{"compound": "Ga2Zn2Y", "space_group": "I4/mmm", "method": "LDA", "minimum optical phonon frequency ω_min at the Γ point (imaginary modes negative) [cm^-1]": 80.28}
{"compound": "YCaSb", "space_group": "P4/nmm", "method": "rMS-RPBEl", "electronic DOS in a window of about ±0.2 eV centered on the Fermi energy [states/eV per atom]": 0.764}
{"compound": "InGa2P3", "space_group": "Imm2", "method": "GGA-PBEsol", "remark": "without LO-TO splitting", "highest phonon wavenumber at q = 0 (without LO–TO splitting) [cm^-1]": 374}
{"compound": "PdKCsO2", "space_group": "C2/m", "system": "on the lattice of KRbPdO2", "method": "MACE-MPA-0 (machine-learned potential)", "minimum optical phonon frequency ω_min at the Γ point (imaginary modes negative) [cm^-1]": 22.60}
{"compound": "Ti2ZrTa3N6", "space_group": "P4/mmm", "method": "PET-OMat-S (machine-learned potential)", "Voigt–Reuss–Hill shear modulus [GPa]": 122.7, "VRH Young's modulus [GPa]": 321.7, "stiffness matrix element C11 [GPa]": 444.3, "stiffness matrix element C12 [GPa]": 287.4, "stiffness matrix element C13 [GPa]": 144.7, "stiffness matrix element C33 [GPa]": 520.8}
{"compound": "IrRu2MnV2", "space_group": "I4/mmm", "method": "r²SCAN", "remark": "not the ground state", "theoretical VBM–CBM gap [eV]": 0.00}
{"compound": "In2ScYN4", "space_group": "Pmm2", "method": "GGA-PBEsol", "B_0 [GPa]": 180}
{"compound": "1T-PtS2", "system": "+1.12% shear strain between [1-100] and [0001]", "method": "GFN1-xTB (tight binding)", "remark": "doubtful: it relaxed to a cell whose proportions differ from the given one's by over 8%; without LO-TO splitting", "highest phonon wavenumber at q = 0 (without LO–TO splitting) [cm^-1]": 325, "expt.": "PtS2 (P-3m1): highest zone-centre phonon = 343 cm⁻¹ (film, Raman)"}
{"compound": "AgAlSiS4", "space_group": "I-4", "system": "+1% biaxial strain in the (001) plane", "method": "r²SCAN", "remark": "without LO-TO splitting", "highest phonon wavenumber at q = 0 (without LO–TO splitting) [cm^-1]": 525}
{"compound": "alpha-CaF2", "method": "HSE06+BSE", "exciton binding energy (lowest direct state) [eV]": 1.317, "excitation energy of the lowest-lying bright excitonic state [eV]": 8.380, "index of refraction at 589 nm (excitons included)": 1.573, "expt.": "exciton binding energy = 1 eV (single crystal, from exciton peak to conduction band bottom, spectra accuracy about 0.6 eV, X-ray emission/quantum yield spectra), refractive index = 1.434 (at 589 nm)"}
{"compound": "1T-VTe2", "space_group": "P-3m1", "system": "+4.5% shear strain between [1-100] and [11-20]", "method": "HSE12s", "theoretical VBM–CBM gap [eV]": 0.00}
{"compound": "ordered Y3Al0.5Ga0.5Se2", "space_group": "C2/m", "system": "+1% biaxial strain in the (001) plane", "method": "GGA-PBEsol", "volume [A^3/atom]": 24.1}